In₄GaAlSb₆ (indium gallium aluminum antimonide) (space group Cm, no. 8) | PET-OMat-S+D3(BJ) (machine-learned potential) (remark: without LO-TO splitting) | highest optical phonon frequency at Γ: 301 cm^-1
S (space group P3₂21, no. 154) | PBE+D3(BJ) (remark: doubtful) | cell length a: 4.269 Å
Mn2PbSb3O8 (space group Ama2) | PBE+U | volume: 16.9 Å^3/atom
β-Ge3N4 (space group P63/m), +1.6% uniaxial strain along [0001] | PBE | energy difference ΔE with respect to the unstrained lattice: 3.468 meV per atom | axial stress under uniaxial loading (tensile positive): 5.376 GPa
ordered In₀.₇₅Al₀.₂₅P (space group Cm, no. 8), uniaxial strain ∥ [001]: -0.8% | WC | calculated minimum direct band gap: 1.004 eV; vs experiment: In0.75Al0.25P (alloy, P63mc): band gap = 2.05 eV (nanostructure, 300 K, cathodoluminescence)
NiAs-type ScTe (space group P6₃/mmc, no. 194), relaxed from the NiAs structure type | PBE | formation energy: -1.17 eV/atom
WS2 (space group R-3m) | AM05 | density of states within about 0.2 eV of the Fermi energy: 0.341 states/eV per atom | mean carrier speed at the Fermi energy: 4.568 10⁵ m/s
trigonal YOF | SevenNet-l3i5 (machine-learned potential) | volume: 13.6 Å^3/atom; vs experiment: volume = 13.10 Å³/atom (diffraction)
Al1 As2 Ga2 P1 (space group P3m1, no. 156), uniaxial strain ∥ [0001]: +2.4% | GFN1-xTB (tight binding) | energy difference ΔE with respect to the unstrained lattice: 3.888 meV per atom | axial stress under uniaxial loading (tensile positive): 2.323 GPa
In₃GaAl₂N₆ (indium gallium aluminum nitride) (space group P3m1, no. 156), uniaxial strain ∥ [1-100]: +1.5% | PBEsol | effective mass of electrons: 0.10 mₑ
BiNbO₄ (bismuth niobium oxide) (space group Pnna, no. 52), shear strain of +4.5% between the [100] and [010] directions | r²SCAN (remark: doubtful) | harmonic mean of the directional hole effective masses: 3.279 mₑ
ordered Sc₀.₈₇₅Al₀.₁₂₅N (space group C2/m, no. 12), uniaxial strain ∥ [100]: -1.2% | PBEsol | distance from Sc to its farthest first-shell neighbor: 2.265 Å | average transverse strain: 0.271 %
CsInZr₂O₆ (cesium indium zirconium oxide) (space group P4/mmm, no. 123) | SevenNet-l3i5 (machine-learned potential) (remark: without LO-TO splitting) | highest optical phonon frequency at Γ: 745 cm^-1
BAs (space group P63/mmc), +3% biaxial strain in the (0001) plane | rev-vdW-DF2 | energy difference ΔE with respect to the unstrained lattice: 40.63 meV per atom | half-trace of the in-plane stress tensor (compression negative): 11.08 GPa
Ge2 O8 Si1 Sn1 (space group Cmm2, no. 35) | PBEsol | effective mass of electrons: 0.23 mₑ
NiAs-type MgTe (space group P63/mmc) | SevenNet-0+D3(BJ) (machine-learned potential) | B0: 54 GPa